crystal & symmetry & measured & method & remark & result \\
\hline
ordered Sr3.5Ca0.5PtO6 & R32, no. 155 & - & HSE & - & theoretical electronic band gap 4.04 eV \\
Ba3Sb2O7 & I4/mmm, no. 139 & - & r²SCAN & - & Ba 5d partial density of states at the Fermi level per eV per Ba atom 0.012; Sb 5s partial density of states at the Fermi level per eV per Sb atom 0.28; Sb 5p partial density of states at the Fermi level per eV per Sb atom 0.081; O 2p partial density of states at the Fermi level per eV per O atom 0.10 \\
Na2YPaS4 & P2/m, no. 10 & - & r²SCAN & - & minimum Y–S interatomic distance 2.76 Å; minimum Pa–S interatomic distance 2.79 Å; minimum Na–S interatomic distance 2.88 Å \\
LaYC3 & I213 & - & r²SCAN & - & ΔEf -0.31 eV/atom \\
TiVMnCo & P4mm, no. 99 & - & r²SCAN & - & DOS(EF) 0.77 per eV per atom \\
ordered Ta0.25Nb0.75Mo2 & Immm, no. 71 & - & r²SCAN & - & total DOS at the Fermi energy calculated with SOC 0.43 per eV per atom \\
Sc6SnGe2S3 & C2/m, no. 12 & - & r²SCAN & - & DOS(EF) 0.29 per eV per atom \\
C6H18I4N2Pb & P21/c, no. 14 & - & r2SCAN+rVV10 & - & theoretical minimum direct band gap 2.51 eV; theoretical band gap including spin-orbit coupling 1.75 eV \\
Na2ZnSiO4 & Pc & - & r²SCAN & - & electron band mass 0.44 m_0 \\
ordered SrTe0.5S0.5 & R-3m, no. 166 & - & r2SCAN+rVV10 & - & ΔEf -2.22 eV/atom \\
FeVMoO7 & P-1, no. 2 & Néel temperature 10.8 K & r2SCAN+U & - & antiferromagnetic transition temperature 3.0 K; mean-field ordering temperature 14 K; Curie–Weiss temperature -29 K; magnon band width 2.0 meV; highest magnon speed 0.92 km/s \\
zinc-blende indium bismuthide & - & - & HSE & - & theoretical electronic band gap 0.00 eV \\
C11H12N4O & C2/c, no. 15 & - & r2SCAN+rVV10 shifted to the HSE06 gap & - & lowest photon energy with direct absorption coefficient α_dir ≥ 1 μm⁻¹ 4.08 eV; theoretical offset of the absorption onset above the band gap 0.01 eV; lowest photon energy with direct absorption coefficient α_dir ≥ 10 μm⁻¹ 4.19 eV; direct optical absorption coefficient α at λ = 589 nm 0.00 per μm; ideal PCE at 0.5 μm absorber thickness (direct transitions only) 0.0 % \\
K3CeBi2Te6 & C2/m & - & r2SCAN+rVV10 & - & energy above the convex hull 6 meV/atom; cohesive energy Ec 3.31 eV/atom; crystallographic density Dx 5.41 g/cm3; SOC-corrected formation energy -0.989 eV/atom \\
Cs4YNp3S8 & R-3m, no. 166 & - & HSE & - & theoretical electronic band gap 1.32 eV \\
Fr3Sb2Cl9 & P-3m1 & - & r2SCAN with spin–orbit coupling & - & VB spin splitting 0.00 meV; valence-band spin-splitting coefficient α 0.00 eV Å; energy separation of the spin-split conduction bands 0.00 meV; SOC-induced spin-splitting parameter α (conduction band) 0.00 eV Å \\
K2ZrW3O12 & R-3m, no. 166 & - & r2SCAN shifted to the HSE06 gap & - & refractive index perpendicular to the c axis at 589 nm 2.17; nc(589 nm) 2.22 \\
Ti4Mo & I4/m, no. 87 & - & r²SCAN & - & modulus of rigidity 41.3 GPa; tensile modulus 111 GPa; Poisson's ratio σ 0.35; crystallographic density Dx 5.66 g/cm3; bulk modulus 121 GPa; universal anisotropy factor AU 0.40 \\
RhCuGe & P4/nmm, no. 129 & - & r²SCAN & - & DOS(EF) 0.14 per eV per atom \\
MnAl2Te4 & P-42m & - & r2SCAN+rVV10 & - & ΔEf -0.54 eV/atom \\
Sc5RhCu4 & P4/mmm, no. 123 & - & r²SCAN & metallic, and in good metals electrons carry most of the heat & B/G 2.34; vl 5.34 km/s; transverse speed of sound 2.78 km/s; average sound velocity 3.12 km/s; Debye characteristic temperature 362 K; lower limit of lattice thermal conductivity 0.92 W/m-K \\
ScGaO3 & R-3, no. 148 & - & r2SCAN shifted to the HSE06 gap & - & refractive index perpendicular to the c axis at 589 nm 2.01; nc(589 nm) 1.96 \\
CaZn4 & I4/mmm, no. 139 & - & r²SCAN & - & 3d-projected electron count per Zn site in the occupied bands 10; occupied Zn 3d band center relative to the Fermi level -7.44 eV \\
Na2CoP2O7 & P42/mnm & - & r2SCAN+U & - & hole eff. mass (ab plane) 6.7 m_0 \\